First-principles data

Measurements on Li2PbGeS4 (I-42m) find a = 6.522, c = 7.76 Å (tetragonal, 173 K). With vdW-DF3-opt2, we obtain for Li₂PbGeS₄ [I4̄2m] a lattice constant a of 6.512 Å and a lattice parameter c of 7.804 Å.
In experiments on WTe2 (Pmn21), a = 3.496, b = 6.282, c = 14.073 Å (orthorhombic Td, earlier experimental lattice parameter, on the paper's own axes). Calculations on WTe2 [Pmn21] with LAK yield a lattice constant a of 3.547 Å, a lattice constant b of 6.376 Å and a lattice parameter c of 15.371 Å.
Calculations on ZrPd [Cmcm] with r2SCAN-L yield a lattice constant a of 3.381 Å, a lattice constant b of 10.418 Å and a lattice parameter c of 4.370 Å.
Experiment gives Ba2ZrS4 (I4/mmm) a = 4.854, c = 15.911 Å (single crystal, 100 K, single-crystal X-ray diffraction). Calculations on Ruddlesden-Popper Ba₂ZrS₄ with rVV10 yield a lattice constant a of 4.996 Å and a lattice parameter c of 15.870 Å.